1. (001) tetragonal tungsten silicide surface, 3.9 Å film: PBE density of states N(E) averaged over approximately EF ± 0.2 eV 1.099 states/eV per atom
2. orthorhombic NiCo5Mg12 [C222, No. 21]: MACE-MPA-0 (machine-learned potential) formation energy from the elements 0.00 eV atom⁻¹
3. (100) orthorhombic Ga2InPAs2 surface [Imm2, No. 44], 4.1 Å film: HSE06@PBE calculated Eg^dir 2.514 eV
4. white tin (elemental tin), (100) slab, 5.9 Å film: PBEsol work function Φ 4.00 eV; vs lab value: work function 4.4 eV ((100) face)
5. monoclinic B4As3Sb [Cm, No. 8], Si substituting for As (site 1 of 3), 16.7% Si: revTPSS calculated maximum bandgap in the neighbourhood of the Fermi energy 0.554 eV, calculated energy separation between the highest filled and lowest empty states 0.000 eV
6. (101) rutile-type silicon(IV) oxide surface, 11.3 Å film: HSE06@PBE calculated bandgap 5.77 eV; vs lab value: bulk SiO2 (P42/mnm): optical gap 8.75 eV (single crystal, 290 K, optical absorption threshold)
7. elpasolite ScKCs2Cl6: PBE calculated bandgap 4.03 eV
8. triclinic In3Sc4N7 [P-1, No. 2]: r²SCAN calculated maximum bandgap in the neighbourhood of the Fermi energy 1.751 eV, calculated energy separation between the highest filled and lowest empty states 1.751 eV